DFT results

We ran MACE-MPA-0 (machine-learned potential) on Ba2SrMn2O8 [R-3m] (+0.75% biaxial strain in the (0001) plane) and found that its strain energy E_s is 0.612 meV/atom and its avg. in-plane stress (+ = tension) is 0.826 GPa. When Cd1 Cl6 Sn1 [R-3] is calculated with r²SCAN (remark: doubtful), the hole effective mass (harmonic mean over directions) is 2.081 m_0. We ran r²SCAN on BaPdTe [F-43m] and found that its D_calc is 6.770 g/cc, its average distance from each atom to its closest neighbor is 3.093 Å, its a-axis lattice constant is 7.142 Å and its mean bond length between the Ba site and its 4 nearest neighbours is 3.093 Å. We ran r2SCAN+SOC on In1 Lu1 Mg2 Y2 [P-3m1] (biaxially strained by -1.5% in the (0001) plane) and found that its DOS near E_F (about ±0.2 eV) is 0.709 states/eV per atom, its strain energy E_s is 5.323 meV/atom and its avg. in-plane stress (+ = tension) is -2.241 GPa. We ran PBEsol0 on Al2 Ga1 In1 N5 Sc1 [Cm] and found that its average volume per atom is 12.0 Å³ per atom. When C1 Cs1 F1 O3 Pb1 [P-6m2] (biaxially strained by +1.5% in the (0001) plane) is calculated with PBEsol0, the average volume per atom is 17.9 Å³ per atom. As measured, unstrained C1 Cs1 F1 O3 Pb1 (P-6m2) has a volume of 18.35 Å³/atom (293 K, diffraction). When Ca1 Sr2 Zn3 [P4/mmm] is calculated with BLYP, the average volume per atom is 28.4 Å³ per atom. When Ta2VMoC4 [R3m] is calculated with SevenNet-l3i5 (machine-learned potential), the lowest optical-branch frequency at the BZ center (negative for an imaginary mode) is 42.06 cm^-1. We ran r2SCAN+SOC on C2 Nb1 Ta2 [C2/c] and found that its average volume per atom is 12.9 Å³ per atom. We ran r2SCAN+SOC on ordered GeS0.4Se0.6 [R-3m] (remark: doubtful: it includes the strain energy of another functional's geometry) and found that its E_f is -0.14 eV per atom. We ran optPBE-vdW on Pt1 Rh3 [Cmmm] (remark: without LO-TO splitting) and found that its highest Γ-point phonon frequency is 225 cm^-1. When Al1 Ga1 Si4 Y4 [C2/m] is calculated with WC, the DOS near E_F (about ±0.4 eV) is 0.486 states/eV per atom.